{"compound": "tetragonal Ni3Pt2Ru3", "space_group": "P4mm", "method": "PBE", "average DOS within approximately ±0.2 eV of the Fermi level [states/eV per atom]": 1.284}
{"compound": "Ca2SrZr3O9", "space_group": "P4/mmm", "method": "PBE", "remark": "without LO-TO splitting", "highest-frequency Γ mode without LO–TO splitting [cm-1]": 793}
{"compound": "InMnO3", "space_group": "P63/mmc", "system": "-1.6% biaxial strain in the (0001) plane", "method": "PBEsol", "remark": "not the ground state", "cell parameter a [Å]": 3.312, "c [Å]": 11.92, "calculated density [g/cm³]": 6.386, "average nearest-neighbor distance [Å]": 1.974, "d_min(O–first shell) [Å]": 1.912, "first-shell O bond distance (max.) [Å]": 1.933}
{"compound": "YScGaN3", "space_group": "P3m1", "system": "on the lattice of YScInN3", "method": "PBEsol", "remark": "without LO-TO splitting", "highest-frequency Γ mode without LO–TO splitting [cm-1]": 552}
{"compound": "monoclinic tungsten dioxide", "space_group": "P21/c", "system": "using the ZrO2 cell parameters", "method": "PBEsol", "calculated electronic band gap [eV]": 0.00}
{"compound": "anti-CdCl2-type Cs2O", "space_group": "R-3m", "system": "-2.25% biaxial strain in the (0001) plane, other dimensions held", "method": "PET-MAD-S 1.6 (machine-learned potential)", "remark": "doubtful: it relaxed to a cell whose proportions differ from the given one's by over 8%", "energy relative to the unstrained structure [meV per atom]": 3.788, "average in-plane stress (tensile positive) [GPa]": -0.869}
{"compound": "InSbSe3", "system": "sheet", "method": "MS2", "formation energy [eV/atom]": -0.38}
{"compound": "orthorhombic cesium peroxide", "space_group": "Immm", "system": "uniaxially strained by +3% along [001], zero transverse strain", "method": "PBE", "CBM effective mass [m_e]": 0.61}
{"compound": "klockmannite copper monoselenide", "system": "(0001)-plane biaxial strain: -1.6%", "method": "PET-OMat-S (machine-learned potential)", "energy relative to the unstrained structure [meV per atom]": 6.279, "average in-plane stress (tensile positive) [GPa]": -3.200}
{"compound": "bismuth(III) sulfide", "system": "sheet", "method": "SCAN", "hole effective mass mh* harmonically averaged over directions [m_e]": 1.350}
{"compound": "trigonal ZnCdSe2", "space_group": "P3m1", "method": "PBEsol", "remark": "without LO-TO splitting", "highest-frequency Γ mode without LO–TO splitting [cm-1]": 211}
{"compound": "monoclinic Si4GeSn3", "space_group": "P2", "method": "LDA", "calculated electronic band gap [eV]": 0.00}
{"compound": "cubic yttrium orthoferrite", "space_group": "Pm-3m", "method": "PBE", "stiffness matrix element C12 [GPa]": 109.2, "stiffness matrix element C44 [GPa]": 61.43, "νH": 0.316, "longitudinal wave velocity of the polycrystalline aggregate [km s⁻¹]": 6.527, "aggregate shear-wave velocity VS [km s⁻¹]": 3.386, "Debye temperature from elastic wave velocities [K]": 511.0, "observed": "YFeO3 (Pnma): longitudinal speed of sound 6.9 km/s (single crystal), transverse speed of sound 4000 m/s"}
{"compound": "BiVO4", "space_group": "P4/nbm", "system": "-1% biaxial strain in the (001) plane", "method": "PBEsol", "energy relative to the unstrained structure [meV per atom]": 1.288, "average in-plane stress (tensile positive) [GPa]": -1.663}
{"compound": "Li12Ga4SO11", "space_group": "Amm2", "method": "r2SCAN+rVV10", "remark": "doubtful", "hole effective mass mh* harmonically averaged over directions [m_e]": 2.000}
{"compound": "orthorhombic HfZrO4", "space_group": "Cmmm", "method": "PBE", "calculated direct gap Eg,dir [eV]": 3.707}
{"compound": "rhombohedral Zn4CdS5", "space_group": "R3m", "system": "(10-10)-plane biaxial strain: +2.4%", "method": "PBEsol", "calculated electronic band gap [eV]": 1.28, "observed": "Zn4CdS5 (alloy, F-43m): band gap 3.25 eV (film, 190 nm, optical absorption)"}
{"compound": "tetragonal chromium monocarbide", "space_group": "I4/mmm", "system": "using the CrN cell parameters", "method": "TPSS", "average DOS within approximately ±0.4 eV of the Fermi level [states/eV per atom]": 0.936, "max. atomic spin moment ms [μ_B]": 1.135}
{"compound": "rhombohedral lithium gallium sulfide", "space_group": "R-3m", "method": "PET-OMat-S (machine-learned potential)", "wavenumber of the lowest-lying optical phonon at the Brillouin zone centre (negative if imaginary) [cm-1]": 141.6}
{"compound": "monoclinic VTa3O10", "space_group": "Pm", "system": "(001)-plane biaxial strain: +0.8%", "method": "SevenNet-l3i5 (machine-learned potential)", "remark": "doubtful: the cells may differ in a second way, such as a distortion that only some of them made, so their differences needn't come from the stated change", "V/N [Å³ per atom]": 13.9}
{"compound": "rhombohedral V3HgO7", "space_group": "R-3", "method": "PBE+U", "cell parameter a [Å]": 7.879, "c [Å]": 16.71}
{"compound": "hexagonal MoTiN2", "space_group": "P-6m2", "method": "PET-MAD-S 1.6 (machine-learned potential)", "Hill-averaged shear modulus GH [GPa]": 116.9, "isotropic Young's modulus in the Voigt–Reuss–Hill (VRH) scheme [GPa]": 311.0, "stiffness matrix element C11 [GPa]": 413.1, "stiffness matrix element C12 [GPa]": 203.4, "stiffness matrix element C13 [GPa]": 280.1, "stiffness matrix element C33 [GPa]": 402.7}
{"compound": "orthorhombic BTO", "space_group": "C2221", "system": "under uniaxial strain of +1.5% in the [001] direction", "method": "rigid-ion Morse (force field)", "remark": "doubtful", "energy relative to the unstrained structure [meV per atom]": 2.593, "uniaxial tensile stress (negative in compression) [GPa]": 4.149}
{"compound": "Ba2TaSnO6", "space_group": "P4/mmm", "method": "SevenNet-l3i5 (machine-learned potential)", "formation energy [eV/atom]": -2.54}